Relaxed structures from a DFT study of Fe on Si's site in ZrSiO4 (I41/amd)

They can include metastable forms and reference structures, such as a clean host or a free molecule. Learned potentials proposed many of the starting structures, and made any amorphous part.

A periodic cell (FeO64Si15Zr16, charge -2, atomic moments summing to 3.8 μB), relaxed in r2SCAN with forces of up to 0.32 eV/Å left:
96
Lattice="6.6226 -6.6226 5.988 6.6226 6.6226 5.988 -6.6226 -6.6226 5.988" pbc="T T T"
O -1.223 -1.633 2.673
O 1.225 -1.633 2.675
Si 0 -1.645 3.733
Zr 3.267 1.655 3.806
O 3.31 -2.876 4.174
O 3.33 -0.449 4.17
O -0.001 -2.882 4.796
O 0 -0.463 4.841
Zr 0 -4.968 5.238
Si 3.311 -1.657 5.241
O -4.505 -4.966 5.639
O 4.505 -4.968 5.638
O -2.085 -4.966 5.685
O 2.086 -4.969 5.685
O 4.55 1.655 5.694
O 2.104 1.653 5.792
O 2.09 -1.658 6.305
O 4.521 -1.639 6.309
Si -3.322 -4.968 6.747
Si 3.323 -4.968 6.747
Zr 0 -1.655 6.72
Zr 6.622 -1.702 6.674
Zr 6.624 5.01 6.675
Si 3.352 1.654 6.788
O 6.624 -6.288 6.91
O 6.623 -3.647 6.911
O -0.001 -6.182 7.147
O 0.002 -3.752 7.147
O 6.624 0.435 7.174
O 6.622 2.876 7.174
O -3.333 -6.192 7.805
O 3.334 -6.191 7.807
O -3.334 -3.745 7.807
O 3.334 -3.744 7.806
O 3.362 0.428 7.848
O 3.363 2.882 7.847
Zr -3.326 -8.266 8.231
Zr 3.328 -8.265 8.235
Si 0.001 -4.967 8.233
Fe 6.623 -4.969 8.234
Zr 3.326 -1.671 8.232
Si 6.623 1.655 8.235
O -1.226 -8.227 8.62
O 1.228 -8.226 8.62
O -1.227 -1.708 8.621
O 1.228 -1.707 8.62
O 5.399 -1.678 8.663
O 7.846 -1.679 8.661
O -1.221 -4.967 9.293
O 1.222 -4.969 9.294
O 5.407 1.653 9.321
O 7.838 1.656 9.321
O 5.303 -4.968 9.557
O 7.944 -4.967 9.558
Si 0 -8.237 9.68
Si 0.001 -1.697 9.679
Si 6.623 -1.667 9.721
Zr 3.312 1.655 9.748
Zr 9.933 1.655 9.747
Zr 3.358 -4.967 9.795
O 3.314 -9.499 10.162
O 3.295 -7.069 10.16
O 3.294 -2.864 10.157
O 9.95 -2.865 10.159
O 3.313 -0.436 10.163
O 9.931 -0.436 10.162
O -0.001 -9.485 10.675
O 0.002 -0.45 10.675
O 0 -7.04 10.774
O 0 -2.894 10.773
O 6.624 -2.851 10.829
O 6.625 -0.43 10.784
Zr 0.001 -11.59 11.224
Si 3.313 -8.28 11.228
Zr 0 -4.966 11.227
Zr 6.621 -4.969 11.233
Si 3.313 -1.655 11.228
Si 9.933 -1.655 11.228
O 2.073 -4.967 11.682
O 4.518 -4.965 11.781
O 2.102 -8.263 12.296
O 4.532 -8.282 12.294
O 2.103 -1.674 12.297
O 4.533 -1.654 12.293
O 8.715 -1.653 12.295
O 11.144 -1.672 12.296
Zr 6.622 -1.656 12.706
Si 3.27 -4.967 12.776
O 6.623 -6.205 13.174
O 6.624 -3.729 13.175
O 3.259 -6.195 13.835
O 3.26 -3.741 13.837
Zr 3.298 -8.292 14.221
Si 6.623 -4.967 14.222
O 5.385 -4.967 15.27
O 7.86 -4.967 15.27

A periodic cell (FeO64Si15Zr16, atomic moments summing to 3.8 μB), relaxed in r2SCAN with forces of up to 0.17 eV/Å left:
96
Lattice="6.6226 -6.6226 5.988 6.6226 6.6226 5.988 -6.6226 -6.6226 5.988" pbc="T T T"
O 1.227 -1.653 2.679
O -1.203 -1.616 2.65
Si 0.001 -1.647 3.742
Zr 3.334 1.641 3.767
O 3.319 -2.883 4.177
O 3.334 -0.446 4.165
O -0.006 -2.876 4.805
O -0.043 -0.442 4.831
Zr 0 -4.968 5.239
Si 3.31 -1.658 5.241
O 4.526 -5.011 5.648
O -4.525 -4.924 5.65
O -2.091 -4.961 5.675
O 2.092 -4.974 5.675
O 2.103 1.665 5.704
O 4.543 1.652 5.675
O 2.083 -1.649 6.303
O 4.524 -1.634 6.315
Si -3.321 -4.969 6.738
Si 3.322 -4.967 6.737
Zr -0.009 -1.659 6.73
Zr 6.609 -1.636 6.712
Zr 6.638 4.945 6.714
Si 3.328 1.659 6.755
O 6.802 -6.218 7.018
O 6.443 -3.717 7.019
O 0.004 -6.185 7.155
O -0.002 -3.749 7.155
O 6.618 0.44 7.166
O 6.628 2.87 7.166
O -3.314 -6.194 7.802
O 3.352 -6.171 7.829
O -3.352 -3.764 7.83
O 3.315 -3.742 7.802
O 3.325 0.439 7.824
O 3.34 2.884 7.819
Zr -3.309 -8.283 8.23
Zr 3.322 -8.27 8.236
Si 0.001 -4.967 8.226
Fe 6.623 -4.967 8.234
Zr 3.309 -1.654 8.233
Si 6.623 1.655 8.243
O -1.215 -8.264 8.644
O 1.23 -8.249 8.648
O -1.23 -1.685 8.649
O 1.216 -1.67 8.644
O 7.827 -1.697 8.638
O 5.397 -1.658 8.666
O -1.216 -4.973 9.301
O 1.217 -4.963 9.301
O 5.404 1.658 9.312
O 7.842 1.652 9.313
O 7.874 -5.146 9.45
O 5.373 -4.789 9.449
Si 0.005 -8.261 9.712
Si -0.005 -1.673 9.712
Si 6.622 -1.666 9.73
Zr 9.93 1.646 9.737
Zr 3.315 1.664 9.739
Zr 3.292 -4.953 9.757
O 3.323 -9.484 10.146
O 9.922 -0.451 10.146
O 3.316 -7.047 10.165
O 3.291 -2.867 10.152
O 9.929 -2.887 10.164
O 3.304 -0.429 10.165
O 0.01 -9.487 10.763
O -0.003 -7.047 10.793
O 0.003 -2.887 10.793
O 6.667 -2.871 10.818
O -0.01 -0.448 10.764
O 6.63 -0.436 10.793
Zr 0.001 -11.59 11.183
Si 3.307 -8.274 11.228
Zr 0 -4.966 11.226
Si 3.314 -1.654 11.228
Si 9.939 -1.661 11.228
Zr 6.621 -4.969 11.274
O 2.08 -4.964 11.663
O 4.52 -4.976 11.693
O 2.08 -8.284 12.291
O 4.517 -8.291 12.309
O 2.1 -1.678 12.302
O 4.54 -1.663 12.29
O 11.165 -1.651 12.291
O 8.729 -1.645 12.31
Si 3.294 -4.972 12.744
Zr 6.63 -1.652 12.716
O 6.62 -6.194 13.162
O 6.627 -3.74 13.163
O 3.282 -6.197 13.807
O 3.298 -3.752 13.813
Zr 3.303 -8.288 14.221
Si 6.623 -4.967 14.222
O 5.396 -4.971 15.282
O 7.849 -4.964 15.282

A periodic cell (FeO64Si15Zr16, charge +2, atomic moments summing to 1.9 μB), relaxed in r2SCAN with forces of up to 0.48 eV/Å left:
96
Lattice="6.6226 -6.6226 5.988 6.6226 6.6226 5.988 -6.6226 -6.6226 5.988" pbc="T T T"
O -1.212 -1.645 2.658
O 1.213 -1.642 2.658
Si 0 -1.645 3.743
Zr 3.427 1.655 3.745
O 3.315 -2.875 4.167
O 3.314 -0.43 4.169
O 0.001 -2.861 4.816
O -0.001 -0.397 4.79
Zr 0 -4.968 5.239
Si 3.313 -1.655 5.241
O 2.1 1.656 5.638
O -4.572 -4.969 5.692
O -2.107 -4.966 5.663
O 2.108 -4.967 5.662
O 4.573 -4.966 5.691
O 4.546 1.656 5.67
O 2.09 -1.653 6.312
O 4.54 -1.655 6.311
Si -3.323 -4.968 6.737
Si 3.323 -4.967 6.736
Zr 0 -1.665 6.74
Zr 6.623 -1.541 6.733
Si 3.312 1.655 6.732
Zr 6.624 4.853 6.735
O 0.001 -6.188 7.153
O 6.618 -6.207 7.154
O 0.001 -3.747 7.153
O 6.626 -3.726 7.158
O 6.623 0.459 7.162
O 6.623 2.853 7.164
O -3.321 -6.181 7.822
O 3.323 -6.18 7.821
O -3.325 -3.755 7.823
O 3.323 -3.756 7.822
O 3.31 0.438 7.804
O 3.31 2.873 7.804
Zr -3.304 -8.287 8.231
Zr 3.305 -8.286 8.236
Si 0 -4.967 8.21
Fe 6.623 -4.968 8.234
Zr 3.304 -1.649 8.232
Si 6.623 1.656 8.259
O 5.411 -1.667 8.646
O 7.835 -1.665 8.646
O -1.217 -8.28 8.665
O 1.218 -8.28 8.664
O -1.218 -1.655 8.664
O 1.218 -1.655 8.664
O -1.198 -4.967 9.304
O 1.199 -4.967 9.304
O 5.383 -4.97 9.312
O 7.864 -4.978 9.312
O 5.402 1.654 9.315
O 7.844 1.654 9.315
Si 0.001 -8.278 9.736
Zr 3.198 -4.967 9.734
Si 0 -1.657 9.735
Si 6.623 -1.668 9.732
Zr 3.321 1.656 9.73
Zr 9.924 1.656 9.727
O 3.308 -9.499 10.156
O 3.311 -7.051 10.157
O 3.311 -2.882 10.156
O 9.934 -2.882 10.156
O 3.309 -0.436 10.155
O 9.938 -0.435 10.156
O 0 -9.491 10.829
O 0 -7.044 10.798
O 0 -2.889 10.799
O 6.624 -2.919 10.774
O 6.623 -0.453 10.806
O 0 -0.445 10.829
Zr 0.001 -11.59 11.118
Si 3.31 -8.277 11.228
Zr 0 -4.966 11.226
Si 3.311 -1.657 11.228
Si 9.935 -1.657 11.228
Zr 6.622 -4.969 11.339
O 4.524 -4.967 11.627
O 2.077 -4.967 11.658
O 2.084 -8.278 12.299
O 4.532 -8.277 12.3
O 2.084 -1.657 12.299
O 4.533 -1.66 12.3
O 8.714 -1.66 12.301
O 11.161 -1.658 12.3
Si 3.312 -4.967 12.72
Zr 6.622 -1.646 12.727
O 6.623 -6.186 13.155
O 6.624 -3.748 13.155
O 3.313 -6.185 13.791
O 3.313 -3.75 13.792
Zr 3.32 -8.27 14.22
Si 6.623 -4.967 14.222
O 5.405 -4.967 15.289
O 7.842 -4.967 15.289

A periodic cell (FeO64Si15Zr16, charge -4), relaxed in r2SCAN with forces of up to 0.27 eV/Å left:
96
Lattice="6.6226 -6.6226 5.988 6.6226 6.6226 5.988 -6.6226 -6.6226 5.988" pbc="T T T"
O -1.218 -1.641 2.669
O 1.234 -1.626 2.702
Si -0.005 -1.662 3.741
O 1.349 1.254 3.665
Zr 3.284 1.649 3.763
O 3.307 -2.887 4.184
O 3.406 -0.459 4.181
O -0.017 -2.904 4.797
O -0.079 -0.511 4.873
Si 3.314 -1.663 5.239
Zr -0.157 -4.975 5.278
O -4.524 -4.998 5.455
O 4.465 -4.99 5.627
O -2.208 -4.951 5.709
O 2.032 -4.971 5.695
O 4.572 1.674 5.707
O 2.104 1.74 5.794
O 4.513 -1.651 6.319
O 2.08 -1.644 6.289
Si 3.281 -4.965 6.732
Zr -0.013 -1.656 6.732
Zr 6.607 -1.701 6.679
Zr 6.622 5.069 6.711
Si 3.355 1.683 6.776
Si -3.705 -4.939 6.903
O 6.53 -3.64 6.936
O 6.677 -6.232 7.009
O -0.023 -6.191 7.158
O -0.026 -3.749 7.172
O 6.639 0.445 7.172
O 6.644 2.899 7.181
O -3.157 -6.253 7.791
O 3.334 -6.188 7.796
O -3.085 -3.669 7.815
O 3.321 -3.728 7.779
O 3.351 0.433 7.815
O 3.384 2.908 7.84
Fe 7.43 -4.857 8.028
Zr 3.327 -8.261 8.233
Zr -3.298 -8.242 8.237
Si 0.013 -4.976 8.248
Zr 3.322 -1.656 8.23
Si 6.633 1.669 8.232
O -1.205 -8.257 8.612
O 1.238 -8.226 8.625
O -1.213 -1.654 8.639
O 1.23 -1.674 8.635
O 7.842 -1.717 8.644
O 5.391 -1.652 8.666
O -1.173 -4.997 9.343
O 1.255 -4.964 9.278
O 5.407 1.651 9.31
O 7.833 1.655 9.321
O 5.402 -4.932 9.452
Si 0.009 -8.238 9.681
Zr 3.478 -4.959 9.738
Si 0.007 -1.669 9.702
Si 6.623 -1.671 9.711
Zr 9.904 1.654 9.743
Zr 3.313 1.658 9.752
O 3.325 -9.468 10.142
O 3.296 -2.871 10.149
O 3.328 -0.458 10.134
O 3.312 -7.054 10.156
O 9.926 -2.869 10.171
O 9.916 -0.441 10.157
O -0.007 -9.482 10.677
O -0.019 -0.435 10.718
O 0.01 -7.043 10.772
O 0.011 -2.88 10.77
O 6.668 -2.862 10.803
O 6.614 -0.441 10.78
Si 3.318 -8.268 11.225
Zr 0.024 -4.954 11.222
Zr 6.606 -4.997 11.158
Si 3.318 -1.658 11.219
Si 9.928 -1.652 11.229
Zr -0.017 -11.572 11.291
O 2.08 -4.958 11.666
O 4.518 -4.981 11.744
O 2.101 -8.3 12.286
O 4.53 -8.241 12.295
O 4.551 -1.702 12.262
O 2.111 -1.636 12.293
O 8.716 -1.642 12.299
O 11.147 -1.647 12.29
Zr 6.625 -1.673 12.702
Si 3.272 -4.964 12.755
O 6.607 -6.203 13.155
O 6.59 -3.719 13.16
O 3.252 -6.191 13.813
O 3.267 -3.737 13.814
Zr 3.32 -8.303 14.223
Si 6.599 -4.961 14.205
O 5.355 -4.972 15.248
O 7.849 -4.954 15.218

A periodic cell (FeO64Si15Zr16, charge -4, atomic moments summing to 2.2 μB), relaxed in r2SCAN with forces of up to 0.12 eV/Å left:
96
Lattice="6.6226 -6.6226 5.988 6.6226 6.6226 5.988 -6.6226 -6.6226 5.988" pbc="T T T"
O -1.216 -1.625 2.674
O 1.219 -1.624 2.674
Si 0.001 -1.635 3.731
Zr 3.255 1.654 3.795
O 3.316 -2.873 4.178
O 3.332 -0.437 4.182
O 0.002 -2.874 4.789
O -0.003 -0.451 4.838
Zr 0.001 -4.966 5.24
Si 3.315 -1.655 5.239
O -4.509 -4.969 5.638
O 4.514 -4.962 5.641
O -2.09 -4.962 5.687
O 2.092 -4.965 5.69
O 4.552 1.656 5.691
O 2.111 1.657 5.801
O 2.096 -1.652 6.299
O 4.53 -1.641 6.301
Si -3.327 -4.965 6.746
Si 3.33 -4.965 6.748
Zr 0.001 -1.661 6.718
Zr 6.623 -1.714 6.685
Zr 6.622 5.014 6.683
Si 3.359 1.655 6.792
O 6.618 -6.287 6.892
O 6.642 -3.655 6.902
O -0.001 -6.173 7.145
O -0.001 -3.756 7.15
O 6.623 0.434 7.171
O 6.623 2.873 7.174
O -3.339 -6.183 7.803
O 3.343 -6.183 7.805
O -3.339 -3.747 7.803
O 3.338 -3.746 7.804
O 3.372 0.43 7.844
O 3.375 2.876 7.849
Zr -3.325 -8.264 8.235
Zr 3.326 -8.264 8.232
Si -0.002 -4.967 8.233
Fe 6.612 -4.986 8.234
Zr 3.327 -1.671 8.235
Si 6.623 1.651 8.234
O -1.222 -8.215 8.62
O 1.223 -8.215 8.622
O -1.223 -1.714 8.62
O 1.221 -1.717 8.616
O 5.405 -1.685 8.666
O 7.843 -1.68 8.665
O -1.219 -4.968 9.296
O 1.217 -4.969 9.295
O 5.417 1.651 9.321
O 7.832 1.651 9.319
O 7.937 -4.958 9.567
O 5.304 -4.939 9.574
Si -0.001 -8.231 9.675
Si 0.001 -1.704 9.675
Si 6.625 -1.671 9.723
Zr 3.318 1.655 9.745
Zr 9.929 1.655 9.749
Zr 3.361 -4.969 9.784
O 3.306 -9.493 10.166
O 3.296 -7.059 10.171
O 3.284 -2.876 10.167
O 9.954 -2.875 10.166
O 3.308 -0.443 10.168
O 9.938 -0.442 10.169
O -0.005 -9.48 10.667
O 0.007 -0.457 10.665
O 0 -7.04 10.777
O 0.001 -2.899 10.773
O 6.628 -2.852 10.831
O 6.624 -0.434 10.782
Zr 0.002 -11.59 11.224
Si 3.31 -8.277 11.228
Zr -0.001 -4.971 11.229
Zr 6.624 -4.961 11.23
Si 3.308 -1.661 11.227
Si 9.937 -1.661 11.228
O 2.07 -4.967 11.681
O 4.511 -4.969 11.791
O 2.094 -8.258 12.287
O 4.528 -8.278 12.289
O 2.093 -1.679 12.288
O 4.525 -1.664 12.287
O 8.722 -1.661 12.291
O 11.155 -1.68 12.284
Zr 6.624 -1.65 12.712
Si 3.263 -4.969 12.781
O 6.622 -6.201 13.171
O 6.621 -3.738 13.175
O 3.25 -6.193 13.835
O 3.25 -3.748 13.838
Zr 3.296 -8.294 14.223
Si 6.622 -4.97 14.222
O 5.39 -4.973 15.271
O 7.854 -4.969 15.27

A periodic cell (FeO64Si15Zr16, charge -3, atomic moments summing to 3 μB), relaxed in r2SCAN with forces of up to 0.17 eV/Å left:
96
Lattice="6.6226 -6.6226 5.988 6.6226 6.6226 5.988 -6.6226 -6.6226 5.988" pbc="T T T"
O -1.219 -1.624 2.679
O 1.221 -1.63 2.679
Si 0.001 -1.642 3.736
Zr 3.253 1.655 3.796
O 3.313 -2.881 4.18
O 3.332 -0.442 4.179
O 0 -2.885 4.793
O 0.002 -0.467 4.854
Zr 0.001 -4.969 5.24
Si 3.312 -1.658 5.239
O -4.501 -4.969 5.626
O 4.51 -4.965 5.637
O -2.082 -4.965 5.686
O 2.087 -4.965 5.685
O 4.551 1.656 5.692
O 2.108 1.66 5.8
O 2.091 -1.66 6.3
O 4.526 -1.641 6.302
Si -3.325 -4.967 6.744
Si 3.327 -4.967 6.747
Zr 0.002 -1.664 6.724
Zr 6.624 -1.702 6.679
Zr 6.623 5.025 6.683
Si 3.358 1.657 6.791
O 6.638 -6.277 6.899
O 6.647 -3.647 6.892
O 0.002 -6.178 7.145
O 0.002 -3.757 7.147
O 6.623 0.437 7.172
O 6.624 2.878 7.175
O -3.336 -6.187 7.8
O 3.334 -6.187 7.803
O -3.344 -3.748 7.801
O 3.339 -3.749 7.806
O 3.367 0.433 7.848
O 3.369 2.877 7.852
Zr -3.328 -8.26 8.235
Zr 3.328 -8.261 8.232
Si -0.002 -4.969 8.235
Fe 6.602 -4.948 8.234
Zr 3.329 -1.673 8.235
Si 6.624 1.657 8.232
O -1.222 -8.218 8.614
O 1.22 -8.219 8.616
O -1.222 -1.713 8.617
O 1.222 -1.712 8.618
O 5.404 -1.685 8.662
O 7.844 -1.677 8.665
O -1.222 -4.968 9.293
O 1.218 -4.968 9.296
O 5.414 1.654 9.321
O 7.833 1.653 9.323
O 5.303 -4.99 9.577
O 7.933 -4.987 9.566
Si -0.002 -8.23 9.675
Si -0.001 -1.702 9.677
Si 6.623 -1.671 9.721
Zr 3.319 1.654 9.744
Zr 9.93 1.654 9.748
Zr 3.357 -4.968 9.789
O 3.313 -9.503 10.168
O 3.291 -7.066 10.167
O 3.295 -2.871 10.166
O 9.951 -2.87 10.165
O 3.315 -0.433 10.168
O 9.936 -0.432 10.171
O -0.003 -9.48 10.664
O -0.003 -0.453 10.668
O 0 -7.038 10.776
O 0 -2.896 10.776
O 6.623 -2.855 10.83
O 6.621 -0.432 10.783
Zr 0.004 -11.59 11.228
Si 3.313 -8.28 11.228
Zr -0.003 -4.965 11.229
Zr 6.624 -4.971 11.226
Si 3.314 -1.656 11.227
Si 9.934 -1.656 11.228
O 2.07 -4.967 11.68
O 4.513 -4.966 11.792
O 2.1 -8.258 12.29
O 4.536 -8.281 12.288
O 2.099 -1.676 12.289
O 4.536 -1.658 12.287
O 8.71 -1.658 12.286
O 11.149 -1.674 12.29
Zr 6.624 -1.652 12.708
Si 3.263 -4.966 12.781
O 6.624 -6.203 13.174
O 6.623 -3.731 13.176
O 3.252 -6.188 13.84
O 3.251 -3.746 13.842
Zr 3.294 -8.295 14.223
Si 6.623 -4.967 14.222
O 5.386 -4.968 15.268
O 7.859 -4.968 15.269

A periodic cell (FeO64Si15Zr16, charge -1, atomic moments summing to 4.8 μB), relaxed in r2SCAN with forces of up to 0.32 eV/Å left:
96
Lattice="6.6226 -6.6226 5.988 6.6226 6.6226 5.988 -6.6226 -6.6226 5.988" pbc="T T T"
O -1.221 -1.64 2.67
O 1.223 -1.64 2.673
Si 0 -1.649 3.736
Zr 3.307 1.655 3.79
O 3.313 -2.874 4.173
O 3.328 -0.442 4.17
O -0.001 -2.878 4.802
O -0.001 -0.449 4.829
Zr 0 -4.968 5.239
Si 3.312 -1.656 5.241
O -4.519 -4.966 5.651
O -2.089 -4.967 5.678
O 2.09 -4.969 5.677
O 4.52 -4.969 5.65
O 4.546 1.654 5.687
O 2.103 1.654 5.75
O 2.091 -1.655 6.307
O 4.527 -1.64 6.309
Si -3.319 -4.968 6.744
Si 3.32 -4.967 6.744
Zr -0.001 -1.655 6.724
Zr 6.623 -1.663 6.688
Zr 6.624 4.973 6.69
Si 3.338 1.654 6.774
O 6.624 -6.279 6.973
O 6.622 -3.655 6.974
O 0 -6.184 7.151
O 0.002 -3.75 7.151
O 6.623 0.439 7.17
O 6.622 2.872 7.171
O -3.327 -6.191 7.808
O 3.328 -6.189 7.809
O -3.328 -3.747 7.81
O 3.328 -3.746 7.808
O 3.347 0.43 7.837
O 3.348 2.879 7.836
Zr -3.32 -8.271 8.23
Zr 3.321 -8.27 8.236
Si 0.001 -4.967 8.229
Fe 6.624 -4.968 8.234
Zr 3.32 -1.665 8.233
Si 6.623 1.655 8.24
O -1.224 -8.242 8.631
O 1.225 -8.241 8.632
O -1.225 -1.693 8.632
O 1.225 -1.692 8.631
O 5.401 -1.671 8.66
O 7.844 -1.673 8.658
O -1.218 -4.967 9.296
O 1.219 -4.968 9.296
O 5.405 1.653 9.317
O 7.84 1.656 9.318
O 5.311 -4.967 9.494
O 7.935 -4.97 9.496
Si 0 -8.251 9.693
Si 0 -1.683 9.693
Si 6.623 -1.664 9.724
Zr 3.311 1.656 9.746
Zr 9.934 1.655 9.743
Zr 3.319 -4.967 9.78
O 3.312 -9.498 10.16
O 3.298 -7.062 10.16
O 3.296 -2.87 10.158
O 9.947 -2.872 10.159
O 3.311 -0.437 10.161
O 9.933 -0.438 10.16
O -0.001 -9.487 10.716
O 0.001 -0.448 10.717
O -0.001 -7.044 10.781
O 0.001 -2.89 10.781
O 6.625 -2.865 10.816
O 6.625 -0.434 10.79
Zr 0.001 -11.59 11.211
Si 3.311 -8.278 11.228
Zr 0 -4.966 11.226
Zr 6.621 -4.969 11.247
Si 3.312 -1.657 11.228
Si 9.935 -1.657 11.228
O 2.077 -4.966 11.675
O 4.52 -4.966 11.739
O 2.095 -8.265 12.295
O 4.53 -8.28 12.296
O 2.096 -1.672 12.296
O 4.532 -1.657 12.294
O 8.716 -1.655 12.297
O 11.15 -1.67 12.296
Zr 6.622 -1.656 12.711
Si 3.284 -4.967 12.763
O 6.623 -6.198 13.165
O 6.624 -3.736 13.166
O 3.274 -6.193 13.824
O 3.275 -3.743 13.826
Zr 3.304 -8.287 14.22
Si 6.623 -4.967 14.222
O 5.393 -4.968 15.279
O 7.853 -4.967 15.279

A periodic cell (FeO64Si15Zr16, charge +1, atomic moments summing to 2.8 μB), relaxed in r2SCAN with forces of up to 0.27 eV/Å left:
96
Lattice="6.6226 -6.6226 5.988 6.6226 6.6226 5.988 -6.6226 -6.6226 5.988" pbc="T T T"
O -1.212 -1.632 2.658
O 1.213 -1.632 2.66
Si 0 -1.644 3.742
Zr 3.38 1.655 3.757
O 3.311 -2.872 4.166
O 3.315 -0.431 4.171
O 0 -2.87 4.808
O 0 -0.425 4.818
Zr 0 -4.967 5.238
Si 3.313 -1.655 5.241
O -4.543 -4.967 5.663
O -2.097 -4.967 5.673
O 2.098 -4.968 5.672
O 4.543 -4.968 5.661
O 2.106 1.655 5.676
O 4.547 1.655 5.671
O 2.094 -1.658 6.314
O 4.539 -1.654 6.309
Si -3.323 -4.968 6.738
Si 3.324 -4.967 6.737
Zr 0 -1.662 6.734
Zr 6.623 -1.589 6.723
Si 3.324 1.655 6.745
Zr 6.624 4.899 6.724
O 6.624 -6.183 7.055
O 6.622 -3.751 7.056
O 0.001 -6.186 7.153
O 0.001 -3.748 7.153
O 6.623 0.447 7.166
O 6.623 2.864 7.166
O -3.335 -6.181 7.821
O 3.335 -6.18 7.821
O -3.335 -3.755 7.822
O 3.335 -3.756 7.821
O 3.327 0.434 7.814
O 3.327 2.875 7.814
Zr -3.31 -8.283 8.23
Zr 3.311 -8.282 8.236
Si 0.001 -4.967 8.217
Fe 6.624 -4.967 8.235
Zr 3.309 -1.654 8.233
Si 6.623 1.655 8.251
O 5.411 -1.679 8.647
O 7.835 -1.68 8.647
O -1.22 -8.263 8.654
O 1.221 -8.263 8.654
O -1.221 -1.672 8.654
O 1.221 -1.671 8.654
O -1.209 -4.968 9.301
O 1.21 -4.968 9.301
O 5.403 1.654 9.314
O 7.843 1.655 9.315
O 5.406 -4.969 9.413
O 7.841 -4.97 9.414
Si 0.001 -8.266 9.722
Zr 3.245 -4.967 9.746
Si 0 -1.669 9.722
Si 6.623 -1.669 9.731
Zr 3.318 1.656 9.735
Zr 9.927 1.655 9.732
O 3.313 -9.496 10.154
O 3.309 -7.052 10.159
O 3.31 -2.881 10.158
O 9.936 -2.882 10.159
O 3.314 -0.439 10.154
O 9.932 -0.44 10.154
O 0 -9.485 10.791
O 0 -7.043 10.797
O 0 -2.89 10.797
O 6.624 -2.889 10.805
O 0 -0.451 10.792
O 6.624 -0.443 10.796
Zr 0.001 -11.59 11.146
Si 3.31 -8.277 11.228
Zr 0 -4.966 11.227
Si 3.311 -1.657 11.228
Si 9.936 -1.658 11.228
Zr 6.622 -4.969 11.311
O 2.076 -4.967 11.659
O 4.518 -4.967 11.664
O 2.085 -8.277 12.296
O 4.528 -8.281 12.301
O 2.085 -1.658 12.296
O 4.529 -1.654 12.301
O 8.718 -1.655 12.302
O 11.16 -1.658 12.297
Si 3.299 -4.967 12.733
Zr 6.622 -1.649 12.721
O 6.623 -6.191 13.16
O 6.624 -3.743 13.161
O 3.296 -6.188 13.801
O 3.296 -3.747 13.802
Zr 3.315 -8.275 14.22
Si 6.623 -4.968 14.222
O 5.4 -4.967 15.284
O 7.846 -4.967 15.283
